DFT results

| Compound | Symmetry | System | Functional | Remark | Calculated smallest direct gap [eV] | lab value |
|---|---|---|---|---|---|---|
| fergusonite yttrium orthoniobate | C2/c | - | GGA-PBEsol | - | 3.741 | band gap 4.4 eV (transmittance) |
| Pt3SSe5 | Cm | sheet, 2 layers | PBE+D3(BJ) | - | 0.351 | - |
| rutile HfO2 | P42/mnm | (001) surface, 4.9 Å film | HSE06@PBE | - | 4.117 | bulk HfO2 (phase not stated): smallest direct gap 5.9 eV |
| CsKSe | F-43m | (110) surface plane, 11.3 Å film | GGA-PBEsol | - | 1.795 | - |
| ordered Zr0.25Ti0.75O2 | Cmmm | (100) surface plane, 9.7 Å film | HSE06 | - | 3.083 | - |
| γ-lithium metaaluminate | - | (001) surface plane, 14.1 Å film | GGA-PBE | - | 3.942 | - |
| ordered InP0.75As0.25 | Cm | (010) surface plane, 4.2 Å film | HSE06@PBE | - | 2.619 | - |
| LiNbO3-type lithium metatantalate | - | (11-20) surface plane, 5.2 Å film | r2SCAN+rVV10 | - | 4.428 | bulk LiTaO3 (R3c): smallest direct gap 4.9 eV (298 K) |
| ZnTiO3 | Pna21 | (010) surface, 5.1 Å film | HSE06 | - | 4.593 | bulk ZnTiO3 (R-3): band gap 3.1 eV |
| Cd2Zn3S3Se2 | R3m | - | GGA-PBEsol | - | 0.804 | - |
| defect stannite zinc gallium sulfide | - | (101) surface plane, 14.0 Å film | HSE06@PBE | - | 3.085 | - |
| GeBiSbTe4 | R3m | - | optB88-vdW | - | 0.368 | GeBiSbTe4 (trigonal, R-3m): band gap 0.2 eV |
| WSSe | Cm | ultrathin sheet, 1 layer | r2SCAN+D3(BJ) | - | 1.825 | WSSe (alloy, P63/mmc): optical gap 1.77 eV (1 layer, micro-photoluminescence peak) |
| AlBN2 | - | film, in (11-20) orientation,, about 8 Å thick ({110} on the underlying cubic axes), with Sc for the outermost Al | PBEsol0 | - | 3.300 | - |
| SnOS | P213 | - | HSEsol | - | 1.107 | - |
| SrCaSbI | P4/mmm | (110) surface, 6.6 Å film | HSE06+D4 | - | 1.460 | - |
| lead monotelluride (PbTe) | Fm-3m | (110) surface plane, 4.5 Å film | r2SCAN+rVV10 | - | 1.495 | bulk PbTe (rocksalt, Fm-3m): smallest direct gap 0.32 eV (300 K, direct) |
| ordered In0.5Ga0.5S | R3m | ultrathin sheet, 4 layers | rev-vdW-DF2 | - | 0.863 | - |
| Y2ScInN4 | R-3m | - | HSEsol | - | 2.482 | - |
| orthorhombic CsPbBr3 | Pnma | (010) surface, 9.3 Å film | PBEsol+D3 | - | 3.119 | - |
| orthorhombic stannous sulfide | Pnma | ultrathin sheet, 1 layer | HSE06@PBE | doubtful | 2.230 | bulk SnS (orthorhombic, Pnma): smallest direct gap 1.3 eV (approximate) |
| Si5C | I-4m2 | (100) surface plane, 7.1 Å film, hydrogen-capped | PBE+D3 | - | 0.195 | - |
| MgZnSSe | P3m1 | (11-20) surface, 10.0 Å film | GGA-PBEsol | - | 2.462 | - |
| SnSb2Te4 | R-3m | ultrathin sheet, 2 layers | HSEsol | - | 0.520 | - |